- an interstitial O2 molecule in amorphous In-Ga-Zn oxide (In:Ga:Zn = 1:1:4), at a site beside a void where it rests at charge 0 as a triplet O2 molecule, with O bonded to no metal, and O bonded to no metal, Fermi level at the conduction band minimum, against O2 gas: HISS (remark: a learned potential made the glass; not checked against measurements, and a related check on crystals missed; without dispersion; one site in one model) formation energy of the defect in the 0 charge state 0.45 eV, formation energy of the defect in the -1 charge state -0.81 eV, formation energy of the defect in the -2 charge state -1.42 eV
- an isolated pair of neutral V and Hg atoms, lowest electronic state found, classical scattering by the repulsive part of the potential, by centre-of-mass energy: scalar-relativistic r2SCAN (remark: not checked against measurements) momentum-transport cross section for collisions at 100 eV 4.61 Å², momentum-transport cross section for collisions at 300 eV 2.87 Å², momentum-transport cross section for collisions at 1000 eV 1.60 Å², momentum-transport cross section for collisions at 3000 eV 0.866 Å²
- CO* ⟶ C* + O* on RuAl(100) with Al termination: rev-vdW-DF2 (remark: not checked against measurements) energy of reaction with all species adsorbed separately -0.47 eV
- pristine (110) facet of rutile-type TiO₂, surface Ti atom (bonded to 5 O, and to N of the adsorbate; 1.0 Å below the adsorbate-free surface's top heavy atom) beside the adsorbed product of the step Hf(NMe2)4 → Hf(NMe2)3* + NMe2*, coverage 0.87 × 10¹⁴ cm⁻²: r2SCAN ΔSCF on r2SCAN+rVV10 geometries (remark: its lab check passed, but had no case like this; its calibration, in a metal, may not carry over; the product may have lower forms; less sure, as electrons probably drifted into a level that the hole pulls down; less sure for a transition metal in a compound) BE(Ti 2p3/2) relative to E_vac of the surface prior to adsorption (single-line experimental calibration) 463.24 eV
- Rh(acac)3 adsorbed on Al/Rh-terminated RhAl(110), acac: acetylacetonate: optB88-vdW//rev-vdW-DF2 (remark: the same calculation in rev-vdW-DF2 missed its lab check on binding energies) Gibbs adsorption energy within the harmonic approximation at 200 °C and 10 Pa 0.38 eV, Gibbs adsorption energy within the harmonic approximation at 300 °C and 10 Pa 0.73 eV, Gibbs adsorption energy within the harmonic approximation at 400 °C and 10 Pa 1.07 eV
- fluorinated m-HfO₂(1̄11) with 18.3 F/nm², ligand transfer F* + TiCl4 → Cl* + TiFCl3, which hands Cl to a top Hf atom (originally bonded to 5 F and 3 O; already with 1 Cl in place of as many F), cell area 1.31 nm²: r2SCAN+rVV10 (remark: this method missed its lab check on barriers; the ligand ends on another atom; the saddle may be that of another motion; the starting surface has a lower form; the surface is metastable, as it has a lower form) highest overall barrier between any state and a later state, with the desorption step counted 0.71 eV
- single Cu adatom at an A step (with a square microfacet) of Ir(111): r2SCAN+rVV10 minimum Ir distance at the step's foot 2.51 Å, QTAIM charge at the foot of the step 0.30 e, size of the Hirshfeld local spin moment at the step foot 0.00 μB
- oxygen vacancy (V_O) in the vicinity of the Al₂O₃/Al₀.₂₅Ga₀.₇₅N(0001) interface, 0.8 Å into the amorphous Al2O3 from interface 1, the Ga face, (0001), of Al0.25Ga0.75N against Al2O3, total charge +2, reaction: H in the O vacancy + H on a nearby anion → the vacancy + H2: HSE06 (remark: one path at one site in one model; not checked against measurements) forward barrier height 1.19 eV, reverse reaction barrier 0.12 eV, reaction energy 1.07 eV
- missing As atom near the interface of Al₂O₃ on In₀.₅Ga₀.₅As(001) terminated by cations, In₀.₅Ga₀.₅As side of interface 2 between the lower cation-terminated In₀.₅Ga₀.₅As(001) surface and Al₂O₃, depth 7.9 Å, site bonded to 2 Ga and 2 In: HSE06 (remark: one site in one model; one charge is only metastable; this method missed its lab check; includes rebonding) mass-weighted distortion ΔQ (+3/+1) 18.5 amu^½ Å
- Hf₀.₅Zr₀.₅O₂:Ba (3.12 cat%) in the monoclinic P21/c phase with compensating V_O on 1.56% of sites, lattice-matched to the polar phase's (001) plane under +3% biaxial strain, own minimum-energy orientation, cation disorder from a single Zr₁₆Hf₁₅BaO₆₃ SQS: r2SCAN+rVV10 average Bader charge of Ba 1.54 e, average Bader charge of Hf 2.72 e, average Bader charge of Zr 2.68 e, average Bader charge of O -1.35 e
- an isolated pair of neutral H and He atoms, lowest electronic state found, relative to the separate atoms: scalar-relativistic Hartree-Fock (remark: not checked against measurements) interaction energy at a separation of 0.05 Å 468.7 eV, interaction energy at a separation of 0.07 Å 306.8 eV, interaction energy at a separation of 0.1 Å 188.0 eV, interaction energy at a separation of 0.125 Å 134.5 eV, interaction energy at a separation of 0.15 Å 100.3 eV, interaction energy at a separation of 0.2 Å 60.37 eV
- gas-phase DEA reaction C₂F₃I + e⁻ → C₂F₃⁻ + I, parent molecule: trifluoroiodoethylene: PBE0-D3(BJ)//ωB97X-D3(BJ) (remark: not checked against measurements) thermodynamic threshold (T = 0 K) 0.74 eV
- charge-compensated Be-doped HfO₂, space group Pbcn (No. 60), 6.25% cation-site doping, 3.12% of O sites vacant, stress-free, Hf₃₀Be₂O₆₂ SQS supercell, one configuration: r2SCAN+rVV10 (remark: not checked against measurements) shortest axis of the pseudocubic unit cell 4.968 Å, intermediate pseudocubic lattice parameter 5.159 Å, largest of the three pseudocubic cell lengths 5.606 Å
- strained Si(001)-2x1:H (+1.5% in-plane, negative for compression), reaction PH3(g) + H* → PH2* + H2(g) (exchange with a surface group; the two bonds swap partners) at a surface Si atom, surface supercell of 2.44 nm²: HSE06-D3(BJ)//r2SCAN+rVV10 (remark: not checked against measurements) activation barrier relative to the adsorbed state 2.19 eV, transition-state energy relative to the separated reactants 1.85 eV, reverse barrier from the adsorbed products 2.25 eV, energetic span δE, max(Ej − Ei) with state j after state i, desorption included 2.19 eV
- attack of HF in water that breaks the Si-Si bond of SiH(GeH₃)(SiH₃)-SiH₃ (a model cluster for SiGe), 3 extra explicit H2O, [etchant] = 1 M, associative pathway: PBE0-D3(BJ)/SMD//B3LYP-D4 (remark: this method missed its lab check; the change with temperature is unreliable) log10(k_Eyring/s⁻¹) per bond at 80 °C with 1 mol/L etchant -7.2
- low-density amorphous InGaZnO₄ (5.24 g/cm³), O atom (neighbours Ga at 1.80 Å (which has 4 O), Zn at 1.92 Å (4 O), In at 2.16 Å (5 O); 3.18 Å from the defect) at an O vacancy holding one H (charge +1; as H on metal; the missing O was bonded to 2 In, 1 Ga and 1 Zn; nearest metals Ga at 1.8 Å, Zn at 2.0 Å, In at 2.5 Å, In at 3.1 Å and In at 3.7 Å): LAK on r2SCAN geometries (remark: such values missed their lab check; a learned potential made the glass) ¹⁷O C_Q -2.54 MHz, quadrupolar asymmetry 0.68
- gaseous N(OH), name: hydroxonitrogen: ωB97X-D3(BJ) zero-point energy 0.380 eV
- HfO₂:(V,N) in the polar Pca2₁ phase, 6.25% cation-site V and 3.12% anion-site N, fully relaxed (zero stress), one Hf₃₀V₂O₆₂N₂ SQS realization, single ferroelectric domain, Voigt axes 1 ∥ long lattice vector and 3 ∥ P counted from fluorite: r2SCAN+rVV10 (remark: not checked against measurements) e33 -1.71 C m⁻², e31 -2.75 C m⁻², e32 -2.00 C m⁻², e15 -0.51 C m⁻², e24 0.56 C m⁻²
- gas-phase dissociation ZrMeCl3⁺ → ZrCl3 + CH3⁺: ωB97M-V//ωB97X-D3(BJ) (remark: not checked against measurements) D(0 K) 3.08 eV
- wurtzite AlN (space group P63mc), H on N's site, charge -1, 1 unpaired electron, H relaxed off the site, like an interstitial beside a vacancy, no free-carrier scattering, 1e20 defects/cm³: PBEsol (partly with r2SCAN force constants) + T-matrix and Boltzmann transport (remark: the same calculation in r2SCAN missed its lab check on dopants that give free carriers; leaves out scattering by the defect's spin or reorientation; the change in the bonds probably reaches beyond the atoms calculated; from a small supercell, whose images affect the defect strongly) average phonon-defect relaxation rate 1/τ at 2 THz, mass mismatch only 0.029 ns⁻¹, average phonon-defect relaxation rate 1/τ at 3 THz, mass mismatch only 0.14 ns⁻¹, average phonon-defect relaxation rate 1/τ at 4 THz, mass mismatch only 0.40 ns⁻¹, average phonon-defect relaxation rate 1/τ at 6 THz, mass mismatch only 1.9 ns⁻¹, average phonon-defect relaxation rate 1/τ at 8 THz, mass mismatch only 8.1 ns⁻¹, average phonon-defect relaxation rate 1/τ at 12 THz, mass mismatch only 5.7 ns⁻¹
- bixbyite In2O3 (space group Ia-3), Sr on In's site, S6-symmetric In site, charge -1, no free-carrier scattering, 1e20 defects/cm³: PBEsol (partly with r2SCAN force constants) + T-matrix and Boltzmann transport (remark: the same calculation in r2SCAN missed its lab check on dopants that give free carriers; the defect's scattering is probably a little low) 200 K lattice thermal conductivity 19.2 W m-1 K-1, 400 K lattice thermal conductivity 8.58 W m-1 K-1, 600 K lattice thermal conductivity 5.80 W m-1 K-1
- lone Co adatom on 1.5% biaxially compressed Cu(111): transition-state theory on RPBE with r2SCAN+rVV10's prefactor (remark: not checked against measurements; only a scale, as the barrier is under 3 kT) hop frequency per pathway in the easiest direction at 25 °C 5e+11 s⁻¹, hop frequency per pathway in the easiest direction at 100 °C 6.6e+11 s⁻¹, hop frequency per pathway in the easiest direction at 250 °C 9.1e+11 s⁻¹, hop frequency per pathway in the easiest direction at 400 °C 1.1e+12 s⁻¹
- bare TiN(100) slab, MoO2Cl2 adsorbed on a full inhibitor layer of butylphosphonic acid (bound by BuPO3H2 → PC4H10O3* + ½ H2; 5.6 per nm²), less one molecule per cell,, supercell area of 1.78 nm²: r2SCAN+rVV10 (remark: not checked against measurements; the adsorbed precursor is ionized, so this holds only at about one per cell) molecular adsorption energy (negative if bound) -0.80 eV
- ScRuSi (space group Pnma), axes b < a < c: r²SCAN cell parameter a 6.649 Å, b-axis length 4.157 Å, lattice parameter c 6.924 Å; vs observed: a = 6.622, b = 4.1, c = 7.044 Å (orthorhombic Co2P-type (TiNiSi-type), 300 K, powder XRD, on the paper's own axes)
- the reaction SiF3N(CH3)2* → SiF2N(CH3)2* + F* on Si-terminated IrSi(011) (axes b < a < c): harmonic transition-state theory on RPBE//rev-vdW-DF2 (remark: the saddle is mainly another motion than the bond's breaking) log10 of the reverse rate coefficient in s⁻¹ per surface site at 300 °C, for unit coverages of the reacting species -3.6, log10 of the probability of reaction per surface impingement from the gas at 300 °C -10.5
- substitutional As on the Se site in freestanding 2H-WSe₂ monolayer: HSE06 (remark: such sites, shapes and spins missed their lab check) M_tot (spin only, q = -1) 0.0 μB, d_min(As–W) in charge state -1 2.55 Å, Bader charge of the As atom in charge state -1 -0.43 e
- the reactant complex of the gas-phase oxidative addition RhCp(CO) + HCl → RhHCpCl(CO), singlet: PW6B95-D3(BJ)//ωB97X-D3(BJ) (remark: not checked against measurements) H_rel (298 K, separated reactants as zero) -60.9 kJ/mol
- hydroxylated h-La₂O₃(0001) (rearranged, surface OH) after OH → Br substitution at 0.8 nm⁻², reaction OH(surface) + 1/2 Br2(g) → Br(surface) + 1/2 O2(g) + 1/2 H2(g), cell area 1.20 nm²: HSE06//r2SCAN+rVV10 (remark: not checked against measurements) mean reaction energy between zero coverage and this coverage 0.49 eV
- O on B's site beside Cl on N's site in free-standing monolayer h-BN: HSE06 (remark: the same atoms are lower as another defect; such sites, shapes and spins missed their lab check) Bader charge of the O atom in charge state -1 -0.96 e, d_min(Cl–B) in charge state -1 1.79 Å, Bader charge of the Cl atom in charge state -1 -0.74 e
- β-tungsten monoboride (space group Cmcm, orthorhombic): HSE06 (remark: not checked against measurements) total Fermi surface area, summed over both spins 41.5 Å⁻², vF (Fermi-surface average) 9.12 ×10⁵ m/s, DOS at EF 0.327 states/(eV atom)
- gaseous PtI3, name: platinum triiodide: r2SCAN-D4//ωB97X-D3(BJ) (remark: not checked against measurements) vertical IP 8.23 eV, EA_ad 3.55 eV
- Si₂N₂O (amorphous), reaction Si-O + HF → Si-F + H-O of one molecule with one Si-O bond, for one 1.63 Å Si–O bond selected for low transition-state energy, attacked Si coordinated by 3 O and 1 N, leaving O by 2 Si, Si–O–Si angle 120°: r2SCAN on r2SCAN+rVV10 geometries (remark: barely checked against measurements; a learned potential made the glass; probably about 0.2 eV too low, to judge by coupled cluster on molecules; the attacked bond doesn't fully break) TS energy (relative to the isolated molecule and bare glass) 0.21 eV, barrier height from the molecule's lowest-energy configuration adjacent to the bond 0.62 eV